1T-TiTe2 by PBE+D3 => net magnetization 0.00 μB/atom
monoclinic K3Nb2AsSe11 in Cc by GGA-PBEsol => ΔEf -0.72 eV per atom
titanite-type CaSi2O5 by HSEsol => calculated energy band gap 7.01 eV
monoclinic K3Ta2AsSe11 in Cc, r2SCAN+rVV10 optimized structure by G0W0 from HSE06 => calculated energy band gap 2.58 eV
Nd2Te3 in Pnma, on the r2SCAN+rVV10 structure by DD-r2SCANH (remark: 4f levels left out) => calculated minimum direct band gap 0.49 eV [experiment: Nd2Te3 (Th3P4 type, I-43d): band gap 0.6 eV]
cubic CaZrO3 in Pm-3m by HSE => calculated minimum direct band gap 5.34 eV
Ba2YCu4O8 in Cmmm by GGA-PBEsol => ΔEf -1.75 eV per atom
trigonal BaCu2GeS4 in P3121 by revPBE => volume 22.8 Å3/atom [experiment: BaCu2GeS4 (P31): volume 21.65 Å³/atom (diffraction)]
tetragonal Pb2MnO4 in P-421c by GGA-PBE => ΔEf -1.38 eV per atom
hexagonal Sc3In in P63/mmc by r²SCAN => ΔEf -0.38 eV per atom
monoclinic Tl2Hg3Te4 in C2/c by optB86b-vdW => volume 32.3 Å3/atom [experiment: volume 31.42 Å³/atom (293 K, diffraction)]
La2Hf2O7 pyrochlore by revTPSS => calculated minimum direct band gap 4.37 eV
orthorhombic As2O5 by revTPSS => unit-cell parameter a 4.658 Å, cell length b 8.587 Å, lattice constant c 8.737 Å [experiment: a = 4.626, b = 8.45, c = 8.646 Å (diffraction, on the paper's own axes)]
monoclinic Na2In2SiS6 in Cc by HSE => unit-cell parameter a 12.045 Å, cell length b 7.972 Å, lattice constant c 12.354 Å, crystallographic angle β 108.09 °
monoclinic Ba2V4Te3O18 in C2/c by r2SCAN+rVV10 => unit-cell parameter a 19.708 Å, cell length b 5.555 Å, lattice constant c 14.735 Å, crystallographic angle β 98.94 °
Bi4Si3O12 in I-43d by optB88-vdW => unit-cell parameter a 10.344 Å [experiment: a = 10.3 Å (diffraction)]